r²SCAN shifted to the HSE06 gap run on Li2CuN (space group Pnma) finished: theoretical absorption onset energy minus bandgap = 0.41 eV, direct-transition absorption onset at α = 10 × 10⁴ cm⁻¹ = 1.59 eV, direct-transition absorption coefficient α(589 nm) = 16 per μm, photovoltaic efficiency limit of a 0.5 μm film from direct optical transitions = 18.6 %
r²SCAN run on K2Zn6O7 (space group P42/mnm) finished: cell volume per atom = 13.0 A^3/atom [lab value: K2Zn6O7 (P42nm): volume = 13.20 Å³/atom (diffraction)]
r²SCAN+rVV10 run on C2H4Cl2 (space group Pnma) finished: average QTAIM charge of C = 0.11 e, average QTAIM charge of H = 0.07 e, average QTAIM charge of Cl = -0.26 e
r²SCAN run on Ti5Bi (space group Cmmm) finished: density of states at the Fermi level = 0.84 per eV per atom
r²SCAN+rVV10 run on MgSn3Se4 (space group R-3m) finished: elastic tensor component C11 = 94.2 GPa, elastic tensor component C12 = 35.7 GPa, elastic tensor component C13 = 44.2 GPa, elastic tensor component C33 = 87.9 GPa, elastic tensor component C44 = 43.7 GPa, elastic tensor component C14 = -13.4 GPa
r²SCAN run on Li6RuN4 (space group P42/nmc) finished: ΔH_f = -0.49 eV atom⁻¹
HSE06 run on TaCrMnGa (space group F-43m) finished: theoretical minimum direct band gap = 0.70 eV
r²SCAN run on La2Ni4Al5 (space group Fmmm) finished: La-5d N(E_F) per eV per La atom = 0.54, La-4f N(E_F) per eV per La atom = 0.067, Ni-3d N(E_F) per eV per Ni atom = 0.42, Al-3p N(E_F) per eV per Al atom = 0.35
r²SCAN run on IrPdSi (space group Pnma) finished: avg. Bader vol. (Ir) = 19.0 Å³, avg. Bader vol. (Pd) = 15.3 Å³, avg. Bader vol. (Si) = 8.1 Å³
r²SCAN run on Zr2Ni3Ga5 (space group Cmc21) finished: ΔH_f = -0.58 eV atom⁻¹
r²SCAN run on Cr2GaC (chromium gallium carbide) (space group R-3m) finished: density of states at the Fermi level = 0.42 per eV per atom
r²SCAN run on TiNb7 (space group I4/mmm) finished: 400–700 nm absorption cross section per volume of a sphere in water in the small-particle limit = 14 μm²/μm³, 700–1350 nm absorption cross section per volume of a sphere in water in the small-particle limit = 3.9 μm²/μm³
r²SCAN+rVV10 run on BiSc4Te3 (space group I4/mmm) finished: number of 6s electrons per bismuth atom in filled states = 1.7, mean energy of the filled bismuth 6s states measured from the Fermi level = -11.74 eV, number of 6p electrons per bismuth atom in filled states = 4.1, mean energy of the filled bismuth 6p states measured from the Fermi level = -3.11 eV, number of 3d electrons per scandium atom in filled states = 1.9, mean energy of the filled scandium 3d states measured from the Fermi level = -2.79 eV
r²SCAN run on Mg8PdZn3 (space group P2) finished: Pd-4d N(E_F) per eV per Pd atom = 0.12, Zn-3d N(E_F) per eV per Zn atom = 0.006
r²SCAN run on La2CoPtGe4 (space group Amm2) finished: Co-site μ_spin magnitude (incl. SOC) = 1.02 Bohr magnetons
r²SCAN run on Mn2Co4GaSn (space group R-3m) finished: B_0 = 175 GPa